First-principles data

Calculations on fluorite europous fluoride with vdW-DF3-opt2 yield a unit-cell parameter a of 5.799 Å. In the lab, it shows a = 5.808 Å (fluorite type (C1)). Calculations on Ba₄B₁₁O₂₀F in Cmc2₁ with r2SCAN+D4 yield a cell volume per atom of 12.0 Å³ per atom. As measured, Ba4B11O20F (Cmc21) has a volume of 12.04 Å³/atom (296 K, diffraction). Calculations on Au2HfAl in Fm-3m with r2SCAN+D4 yield a cell volume per atom of 17.6 Å³ per atom. Calculations on Ta₄AlC₃ MAX phase with r2SCAN+rVV10 yield a second-order elastic constant C33 of 451 GPa, a second-order elastic constant C44 of 148 GPa and a second-order elastic constant C66 of 178 GPa. Calculations on rock-salt CaO in Fm-3m with RPBE (remark: of the electrons alone, at long wavelengths) yield an index of refraction (n) of 1.93 and an optical birefringence of 0.000. In the lab, it shows a refractive index of 1.837 (cubic, 293 K). Calculations on PrCOB (Ca₄PrO(BO₃)₃) in Cm with r2SCAN+D3 yield an ε∞ of 3.06. With HSE06+D3, we obtain for alpha-tungsten monoboride in I4₁/amd a unit-cell parameter a of 3.089 Å and a lattice parameter c of 16.713 Å. Measurements on it find a = 3.115, c = 16.92 Å (α-MoB type, tetragonal). With DFT-HSE06, we obtain for defect chalcopyrite HgGa2Se4 in I-4 a ΔHf of -0.62 eV atom⁻¹. With DFT-HSE06, we obtain for gamma-disilver tungstate in Fd3̄m a ΔHf of -1.26 eV atom⁻¹. In the lab, Ag2WO4 (phase not stated) shows a formation enthalpy of -221.2 kcal/mol (298 K). With HSE06+D3, we obtain for bixbyite In2O3 in Ia-3 a bulk modulus of 181 GPa. In the lab, it shows a bulk modulus of 178.9 GPa (cubic). With DFT-PBEsol, we obtain for trigonal tellurium in P3₁21 a cell volume per atom of 32.0 Å³ per atom. In experiments on it, the volume is 33.94 Å³/atom (diffraction). With OFR2, we obtain for YbAgGe in P-62m a second-order elastic constant C33 of 115 GPa, a second-order elastic constant C44 of 54.4 GPa and a second-order elastic constant C66 of 33.5 GPa. When it is measured, the C33 is 39.7 GPa (hexagonal, single crystal, 4.2 K, zero field, ultrasonic phase comparison), the C44 is 34.4 GPa (ZrNiAl type, single crystal, 4.2 K, ultrasonic phase comparison) and the C66 is 25 GPa (ZrNiAl type, single crystal, 4.2 K, ultrasonic phase comparison). With DFT-HSE06, we obtain for alpha-trizinc diphosphide (at the r²SCAN equilibrium geometry) a calculated minimum vertical gap between the valence and conduction bands of 1.20 eV. Experiment gives it a band gap of 1.5 eV (tetragonal, direct). Calculations on CsNbB₂O₆ in Pmn2₁ with DFT-HSE06 yield a cell volume per atom of 14.9 Å³ per atom. In the lab, it shows a volume of 14.58 Å³/atom (diffraction). With MS2, we obtain for CsCl-type LaAg in Pm-3m a bulk modulus of 55 GPa. Measurements on it find a bulk modulus of 48.9 GPa (270 K, from measured elastic constants). With MACE-MPA-0 (a learned potential that was trained on PBE), at its own relaxed structure and not DFT's, we obtain for beta-gallium sesquioxide a cell volume per atom of 10.9 Å³ per atom. In experiments on Ga2O3 (C2/m), the volume is 10.44 Å³/atom (273 K, diffraction).